1. cubic perovskite rubidium lead iodide: GGA-PBEsol enthalpy of formation -1.09 eV/atom
2. PtNi3SiGe3 (space group Pm): PET-OMat-S (machine-learned potential) bulk modulus K 140 GPa
3. Zn2HfSiO6 (space group R3): MACE-MPA-0 (machine-learned potential) lowest optical phonon frequency at Γ (imaginary shown as negative) 97.76 cm^-1
4. 8H-silicon carbide: GFN1-xTB (tight binding) theoretical bandgap 2.13 eV; vs experiment: band gap = 2.86 eV (8H, indirect, exciton gap)
5. FePtGe2 (space group P21), +1.2% biaxial strain in the (001) plane: WC net spin moment 0.00 μB/atom
6. CaAgOF (space group P4/nmm): GGA-PBE (remark: doubtful) harmonic mean of the directional hole effective masses 1.310 mₑ
7. InN (space group F-43m): B3LYP theoretical bandgap 0.67 eV; vs experiment: band gap = 0.61 eV (zincblende, direct)
8. CrMoN2 (space group R-3m): r²SCAN (remark: not the ground state) N(E) within ~0.2 eV of EF 0.429 states/eV per atom, mean magnitude of the group velocity on the Fermi surface 4.799 10⁵ m/s, spin polarization near EF 29.87 %, maximum site-projected spin moment 2.774 μ_B
9. HfTiO4 (space group Pc), on the lattice of HfZrO4: mBJ (remark: doubtful) me* 2.75 mₑ
10. half-Heusler titanium cobalt antimonide, +2.4% uniaxial strain along [110], other dimensions held: r²SCAN (remark: without LO-TO splitting) maximum zone-center phonon frequency (no LO-TO splitting) 253 cm^-1; vs experiment: unstrained TiCoSb (half-Heusler, F-43m): highest zone-centre phonon = 264 cm⁻¹ (300 K, Raman spectroscopy)
11. GeSi3C3Sn (space group Pmm2), +1.5% uniaxial strain along [100]: GGA-PBE a 3.185 Å, unit cell dimension b 7.368 Å, c-axis lattice parameter 4.746 Å, theoretical density 4.646 g/cm3, ⟨dNN⟩ 2.032 Å, smallest first-neighbour distance of silicon 1.903 Å
12. LaY (space group R-3m), at 4 GPa: PET-MAD-S 1.6 (machine-learned potential) volume per atom 31.3 A^3/atom
13. InGaAsSb (space group R3m), at 2 GPa: GGA-PBE volume per atom 28.7 A^3/atom
14. Pb2ZrSnO6 (space group R3m): GGA-PBE harmonic mean of the directional hole effective masses 0.840 mₑ
15. Bi4NO4Br (space group C2/m): PET-OMat-S+D3(BJ) (machine-learned potential) volume per atom 18.1 A^3/atom
16. PbMoO3 (space group Pm-3m), at 20 GPa: optB88-vdW volume per atom 12.0 A^3/atom
17. ordered InSb0.875As0.125 (space group Fmm2): LAK (remark: doubtful: it includes the strain energy of another functional's geometry) enthalpy of formation -0.31 eV/atom
18. SrCuSb (space group P63/mmc), +3% biaxial strain in the (0001) plane, other dimensions held: GGA-PBEsol (remark: doubtful) avg. in-plane stress (+ = tension) 4.461 GPa
19. InAl2Sb3 (space group P3m1): GW (G₀W₀@LDA) theoretical direct band gap 1.181 eV
20. SrPbSn2O6 (space group I-42m): GGA-PBEsol harmonic mean of the directional hole effective masses 1.348 mₑ
21. fcc iridium (space group Fm-3m): DFT-LDA bulk modulus K 391 GPa; vs experiment: bulk modulus = 370 GPa (polycrystal, 298 K)
22. PtSTe (space group F-43m): PET-MAD-S 1.6 (machine-learned potential) enthalpy of formation -0.45 eV/atom
23. ZnSiO3 (zinc metasilicate) (space group Imm2), +1% biaxial strain in the (010) plane: PBEsol+D3 harmonic mean of the directional hole effective masses 0.958 mₑ
24. La4TeS3O4 (space group Cm), +1% biaxial strain in the (100) plane: PET-MAD-S 1.6 (machine-learned potential) volume per atom 20.7 A^3/atom
25. ZnSiAs2 (zinc silicon arsenide) (space group R3m): GGA-PBE theoretical density 4.480 g/cm3, ⟨dNN⟩ 2.384 Å, a 4.004 Å, c-axis lattice parameter 19.49 Å, average As-site bond length (4 nearest neighbors) 2.451 Å; vs experiment: ZnSiAs2 (chalcopyrite, I-42d): density = 4.7 g/cm³
26. Ti4CN3 (space group Pmmm), at 12 GPa: GFN1-xTB (tight binding) volume per atom 9.0 A^3/atom
27. Li2BiPO6 (space group R3): MACE-MPA-0 (machine-learned potential) (remark: without LO-TO splitting) maximum zone-center phonon frequency (no LO-TO splitting) 657 cm^-1
28. Li6NiPb2 (space group P-62m): MACE-MPA-0 (machine-learned potential) lowest optical phonon frequency at Γ (imaginary shown as negative) 21.72 cm^-1
29. Zr2Ru2AsP (space group P-6): MACE-MPA-0 (machine-learned potential) (remark: without LO-TO splitting) maximum zone-center phonon frequency (no LO-TO splitting) 318 cm^-1
30. Cs2SeBr6 (space group Fm-3m), +1% biaxial strain in the (001) plane: PET-OMat-S (machine-learned potential) volume per atom 39.1 A^3/atom
31. B1 sodium fluoride, +2% biaxial strain in the (001) plane, other dimensions held: r²SCAN theoretical direct band gap 7.177 eV; vs experiment: unstrained NaF (NaCl structure, Fm-3m): band gap = 11.6 eV
32. gray antimony (Sb): GGA-PBEsol melting point 742.6 K; vs experiment: melting point = 630.5 °C (freezing point)